Simulation summary

crystal & symmetry & system & experimental value & theory & result \\
\hline
6H-Ba₃O₉SrTa₂ & - & - & - & hybrid DFT (HSE06) & theoretical direct gap Eg^dir 5.73 eV \\
intermetallic Ta₂Re & P3̄m1, #164 & - & - & DFT (r2SCAN) & E_form -0.29 eV per atom \\
BiBr3 & P63/m & - & BiBr3 (P21/c): density = 5720 kg/m³ (298 K) & HSE06+D3 & theoretical direct gap Eg^dir 3.40 eV; mass per unit volume 6.28 g cm⁻³ \\
Sr2TaN3 & Cmc21 & - & - & G0W0 with spin-orbit coupling & theoretical band gap 2.28 eV \\
BaN₂ (barium nitride) & P3₁21, #152 & - & - & rev-vdW-DF2 & mass per unit volume 5.05 g cm⁻³; electronic density of states at the Fermi level N(EF) 0.51 per eV per atom \\
BiNbO₄ (bismuth niobium oxide) & P2/c, #13 & - & BiNbO4 (Pnna): band gap = 3.08 eV (powder, diffuse reflectance) & hybrid DFT (HSE06) & theoretical band gap 3.33 eV \\
KScCl₃ (potassium scandium chloride) & P6₃/mmc, #194 & - & - & r2SCAN+rVV10 & maximum local magnetic moment 0.13 μ_B; μ0M 0.02 T; magnitude of the spin polarisation of the Fermi-level density of states 52 % \\
intermetallic CsRbAu & Cmcm, #63 & - & - & DFT (PBEsol) & theoretical band gap 0.00 eV \\
Y₂HgO₂ (yttrium mercury oxide) & I4/mmm, #139 & - & - & DFT (r2SCAN) & theoretical band gap 0.00 eV \\
Bi₂BrCl₃O₂ & Cm, #8 & element: Br & - & DFT (r2SCAN) & principal EFG component Vzz at Br 119.29 10²¹ V/m²; EFG asymmetry parameter η at Br 0.04; ⁷⁹Br NQCC 890.4 MHz; NQR transition frequency ν(⁷⁹Br) 445.3 MHz \\
intermetallic Y₂Cu₂In & P4/mbm, #127 & - & - & DFT (r2SCAN) & spin polarization P of the electric current (P < 0 for minority spin) 0.0 % \\
intermetallic BaPt₂Al₂ & P4/nmm, #129 & - & - & DFT (r2SCAN) & theoretical band gap 0.00 eV \\
PbIBr & P3m1 & - & - & rev-vdW-DF2 & mass per unit volume 5.91 g cm⁻³; formation energy with respect to competing phases 13 meV atom⁻¹ \\
BaAgSb & P63/mmc & - & - & DFT (r2SCAN) & theoretical band gap 0.30 eV \\
Rb2Te & P63/mmc & - & - & GLLB-SC & theoretical ΔEg (smallest vertical gap minus band gap, GLLB-SC) 0.00 eV \\
Li₃AlF₆ (lithium aluminum fluoride) & R3̄c, #167 & - & - & hybrid DFT (HSE06) & theoretical band gap 9.58 eV \\
intermetallic Ba₆In₄Pb & P4/mmm, #123 & - & - & DFT (r2SCAN) & atomic volume 42.2 Å3/atom \\
Zn2P2Se6 & R-3 & - & - & a fit to the RPA's screening (on r2SCAN's bands) & screening parameter 1.24 Å⁻¹ \\
alpha-O₂Te & P4₁2₁2, #92 & - & optical gap = 3.5 eV & G0W0 with the Bethe-Salpeter equation (from r2SCAN) & theoretical optical band gap (G0W0-BSE) 4.11 eV; lowest direct exciton energy (G0W0+BSE) 4.18 eV; theoretical Eb of the optical-gap exciton 0.48 eV \\
intermetallic ScPt₂Zn & Fm3̄m, #225 & - & - & DFT (r2SCAN) & net magnetization 0.00 μB/atom \\
intermetallic Li₂BaBi₂ & P4/nmm, #129 & - & - & r2SCAN+rVV10 & photon-energy span of the optically clear window above the lowest-lying plasmon mode 0.00 eV; hyperbolic bandwidth 1.16 eV; chroma C* 22; L* 54; CIE a* 11; yellowness (b*) -19 \\
Mg2CdAs2 & I-42d & - & - & r2SCAN+rVV10 & net magnetization 0.00 μB/atom \\
GeO₃Zn ilmenite & - & - & - & DFT (r2SCAN) & ε∞ (r2SCAN) 4.01 \\
AsBi₂NbO₈ & I4̄, #82 & - & - & hybrid DFT (HSE06) & theoretical band gap 4.43 eV \\